Calculations on InBNP (R3m) (at 15 GPa) with DFT-r2SCAN yield a computed bandgap energy of 0.48 eV. Calculations on ordered In0.5Ga0.25Al0.25Sb0.75As0.25 (P1) (+2% biaxial strain in the (001) plane, other dimensions held) with PBEsol+D3 yield a computed bandgap energy of 0.00 eV. Calculations on K2AuAs (Cmcm) with AK13 yield a computed bandgap energy of 2.03 eV. With DFT-HSE06, we obtain for Y3Sc2AlN6 (P4/mmm) a computed bandgap energy of 1.03 eV. With DFT-PBEsol, we obtain for Sr2HfS4 (I4/mmm) (on the lattice of Ba2HfS4) a computed bandgap energy of 0.69 eV. With HSE06+D3(BJ), we obtain for WSCl4 (P-1) (at 0.5 GPa) a computed bandgap energy of 2.73 eV. Calculations on BeZn2CdS4 (P-42m) with HSEsol yield a computed bandgap energy of 3.19 eV. Calculations on Au3AsTe4 (I-42m) (+2.25% biaxial strain in the (001) plane, other dimensions held) with DFT-HSE06 yield a computed bandgap energy of 0.00 eV. As measured, PdPb2 (I4/mcm) has a band gap of 0 eV (C16, a metal, no gap). With HSE12s, we obtain for PdPb2 (I4/mcm) a computed bandgap energy of 0.00 eV. With DFT-HSE06, we obtain for UNBr (P4/nmm) (remark: doubtful) a computed bandgap energy of 0.63 eV. Experimentally, unstrained MgTe (F-43m) has a band gap of 3.6 eV. Calculations on zinc-blende MgTe (-1% biaxial strain in the (111) plane) with DFT-HSE06 yield a computed bandgap energy of 3.27 eV. As measured, GeO2 (rutile, P42/mnm) has a band gap of 4.6 eV (single crystal, spectroscopic ellipsometry). With DFT-HSE06, we obtain for GeO2 (P2_1/c) a computed bandgap energy of 5.58 eV. Calculations on CsZn2BO3Cl2 (R32) (-1% biaxial strain in the (0001) plane) with evGW@r²SCAN yield a computed bandgap energy of 7.48 eV. With DFT-HSE06, we obtain for ScGaAlN3 (Imm2) (-3% biaxial strain in the (001) plane) a computed bandgap energy of 2.63 eV. With DD-PBE0, we obtain for BaCdOSe (P6_3mc) a computed bandgap energy of 2.93 eV. With DFT-PBEsol, we obtain for TaMnIr2 (I-4m2) (remark: not the ground state) a computed bandgap energy of 0.00 eV. With DFT-PBEsol, we obtain for ordered Sr2Si0.5Ge0.5O4 (F222) (+1.5% shear strain between [100] and [001]) a computed bandgap energy of 3.65 eV. Calculations on NiAuIn2 (R3m) (on the lattice of NiAuAg2) with DFT-PBEsol yield a computed bandgap energy of 0.00 eV. Calculations on B3N2As (P3m1) (on the lattice of B3N2P) with BEEF-vdW yield a computed bandgap energy of 0.00 eV. Calculations on TaSnSSe3 (P3m1) (+4.5% shear strain between [11-20] and [1-100]) with r²SCAN+D3(BJ) yield a computed bandgap energy of 0.00 eV. In experiments on In0.25Ga0.75As (alloy, F-43m), the band gap is 1.18 eV (film, strained on GaAs, optical measurement). Calculations on ordered In0.25Ga0.75As (I-42m) (at 6 GPa) with DD-PBE0 yield a computed bandgap energy of 1.13 eV. With DFT-HSE06, we obtain for Nb2Fe (P-3m1) (at 2.5 GPa) a computed bandgap energy of 0.00 eV. Calculations on MgLa2GeO6 (C2/m) with DFT-HSE06 yield a computed bandgap energy of 5.43 eV. Calculations on LaAuGe (P-6m2) with M06-SX yield a computed bandgap energy of 0.00 eV. Calculations on In4AlAsN2Sb2 (Cm) with DFT-HSE06 yield a computed bandgap energy of 0.00 eV. With optB88-vdW, we obtain for CaPtGe (Imm2) a computed bandgap energy of 0.00 eV. Calculations on InAl2P3 (Imm2) (at 3 GPa) with DFT-HSE06 yield a computed bandgap energy of 2.17 eV. Calculations on Ga2NP (P3m1) with DFT-HSE06 yield a computed bandgap energy of 0.00 eV. Calculations on NbF2Cl2 (P2/c) (at 4.5 GPa) with optPBE-vdW yield a computed bandgap energy of 0.00 eV. Calculations on Li4Mg3ZnAs4 (P-43m) with DFT-HSE06 yield a computed bandgap energy of 1.90 eV. Calculations on Cu2HgSiS4 (Pc) (+1.5% shear strain between [001] and [010]) with DFT-PBEsol yield a computed bandgap energy of 0.68 eV. With DFT-r2SCAN, we obtain for Sc2CoIn (P4/mmm) (-1% biaxial strain in the (100) plane) a computed bandgap energy of 0.00 eV.